crystal	space group	system	measured	theory	atomic volume [Å3/atom]
HgCdTe2	No. 115	-	-	r2SCAN	35.4
SrMg7Zn56O64	No. 8	-	-	r2SCAN	11.9
Ba3ZnNb2O9	No. 164	-	-	r2SCAN	13.8
BiIn2O5	No. 15	-	-	r2SCAN	14.1
Fe2P-type Pd2Ge	-	-	-	r2SCAN	15.1
TiTa2Nb2	No. 12	-	-	r2SCAN	17.8
InGaTe	No. 156	-	-	HSE06	28.1
Ba3SrLa8F32	No. 8	no spin	-	PBE0	15.9
zinc-blende CdS	F-43m	-	volume = 24.81 Å³/atom (diffraction)	r2SCAN+rVV10	25.0
Lu2RhAl4Si2	I4/mmm	-	-	r2SCAN	17.9
Hf3TaN4	Pm-3m	-	-	r2SCAN	11.3
DyPaO4	I41/amd	-	-	r2SCAN	12.8
RbAgZrS3	Cmcm	-	-	r2SCAN	24.2
In26SbN27	No. 216	-	-	r2SCANh	15.5
CrRhGe	No. 189	-	-	r2SCAN	14.8
Ni4TiGeO8	Cm	-	-	r2SCAN+U	10.3
Y3Au3Sb4	No. 220	-	volume = 23.66 Å³/atom (diffraction)	r2SCAN	24.3
fcc Ni	-	-	volume = 10.94 Å³/atom (diffraction)	r2SCAN+rVV10	10.4
FeGeSbO6	P-31c	-	-	r2SCAN+U	10.5
Li2MnN2	No. 164	-	-	r2SCANh	8.2
SrCaCrNbO6	No. 7	-	-	r2SCAN+U	11.9
ZrRh31	No. 221	no spin	-	r2SCAN	13.9
V2Co	P42/mnm	-	-	r2SCAN	12.1
GdCl3	P63/m	-	volume = 24.09 Å³/atom (diffraction)	r2SCAN	24.6